Computed values

compound; symmetry; case; functional; remark; result; expt.
SnPbZn₂Rb₄; Amm2, orthorhombic; -; DFT-PBEsol; -; "cell parameter a 6.649 Å; lattice constant b 11.31 Å; lattice constant c 8.217 Å"; -
Ni₇Ti₅; P-3m1, trigonal; Al dopant on a Ni site (AlNi) (12-fold site), 1 in 21; DFT-HSE06; -; density of electronic states g(E) within roughly 0.4 eV on either side of the Fermi level 0.747 states/eV per atom; -
TaAlTiNaO₆; R3, rhombohedral; -; DFT-r2SCAN; -; "harmonic mean of the directional hole effective masses 3.331 m0; maximum local spin moment 0.557 Bohr magnetons"; -
monoclinic Ga2S3; Cc; -; evGW0@PBEsol; -; "calculated widest DOS gap near the Fermi level E_F 3.237 eV; calculated ε(lowest unoccupied) − ε(highest occupied) 3.237 eV"; band gap = 3.2 eV
ZrHfS₂Se₂; P2/m, monoclinic; P dopant on a Se site (PSe) (next to 3 Zr), 1 in 8; HSE06+D3(BJ); doubtful: it includes the strain energy of another functional's geometry; substitution energy E_sub 2.6 eV; -
cubic rhenium trioxide; Pm-3m, cubic; N dopant on an O site (NO), 8.33% N; SOGGA; -; density of electronic states g(E) within roughly 0.4 eV on either side of the Fermi level 0.195 states/eV per atom; -
AgCN₄H₄; P-1, triclinic; Cd dopant on an Ag site (CdAg), 1 in 4; rVV10; doubtful: the cell isn't fully relaxed; "total spin magnetic moment of the cell 0.995 Bohr magnetons; maximum local spin moment 0.169 Bohr magnetons"; -
AlGa₅N₅As; P3m1, trigonal; neutral Ga monovacancy (VGa) (site 2 of 5), 48-atom cell, from the pure elements; DFT (LDA); doubtful: it includes the strain energy of another functional's geometry; E_form 3.5 eV; -
Mg₂KCsSbAs; Imm2, orthorhombic; -; AM05; -; electron band mass 0.15 m0; -
VTlCs₂Se₄(100); I-42m, tetragonal; 12.7 Å film; DFT-HSE06; -; surface energy γ 0.1 J/m2; -
ZnMgSr₂(110); P4/mmm, tetragonal; 5.5 Å film; r²SCAN+SOC; doubtful; density of electronic states g(E) within roughly 0.2 eV on either side of the Fermi level 0.879 states/eV per atom; -
Co; Fm-3m; -; TM; -; "density of electronic states g(E) within roughly 0.2 eV on either side of the Fermi level 1.032 states/eV per atom; average Fermi velocity 4.090 10⁵ m/s; spin polarization ratio near the Fermi energy -72.49 %; maximum local spin moment 1.695 Bohr magnetons"; Co (cubic close-packed (fcc), nanocrystalline, Fm-3m): ordered moment = 1.8 μB (film, 21.6 nm, for Co, 300 K, SQUID magnetometry)